Simulation summary

tetragonal SnHf3 (I4/mmm) | r2SCAN+rVV10 | volume: 22 Å³ per atom
trigonal Hf2C (P-3m1) | DFT-LDA | volume: 16 Å³ per atom
cubic Mg2GeO4 (magnesium orthogermanate) (Fd-3m) | r2SCAN meta-GGA | volume: 10 Å³ per atom; vs measured: volume = 10.01 Å³/atom (diffraction)
tetragonal ErRa2O3Cl (P4/nmm) | r2SCAN meta-GGA | volume: 21 Å³ per atom